defect chalcopyrite HgGa2S4 (I-4): theory against experiment

Volume: calculated: PET-MAD-S 1.6 (machine-learned potential) 22.89 Å³/atom; BEEF-vdW 24.02 Å³/atom; revTPSS 22.95 Å³/atom; RPBE 24.96 Å³/atom; PBEsol 22.2 Å³/atom; PBEsol+D3 21.69 Å³/atom; AM05 22.71 Å³/atom; vdW-DF3-opt2 22.55 Å³/atom; PBE0 23.03 Å³/atom; B3LYP 24.44 Å³/atom; PBE+D3(BJ) 22.62 Å³/atom; HSE06 23.11 Å³/atom; r2SCAN+D4 22.47 Å³/atom; LDA 21.43 Å³/atom | measured: 22.21 Å³/atom (diffraction)
Density: calculated: r2SCAN+rVV10 4.96 g/cm³; HSE06 4.81 g/cm³; PBEsol 5.005 g/cm³; r2SCANh 4.87 g/cm³; r2SCAN 4.85 g/cm³; PBE 4.689 g/cm³ | measured: 5 g/cm³ (defect chalcopyrite); 4.95 g/cm³ (chalcopyrite type); 4.9 g/cm³; 5.002 g/cm³ (chalcopyrite type, X-ray density)
Lattice constant a: calculated: r2SCAN0 5.567 Å; r2SCAN 5.586 Å; vdW-DF2 5.783 Å; AM05 5.557 Å; PBEsol 5.511 Å; rVV10 5.613 Å; PBE 5.645 Å; HSE06 5.597 Å; LDA 5.429 Å; PBE0 5.592 Å; r2SCAN+rVV10 5.544 Å; rev-vdW-DF2 5.558 Å; B3LYP 5.711 Å; BEEF-vdW 5.688 Å | measured: 5.507 Å (defect chalcopyrite, 298 K); 5.496 Å (chalcopyrite type, XRD); 5.511 Å (CdGa2S4 type); 5.5 Å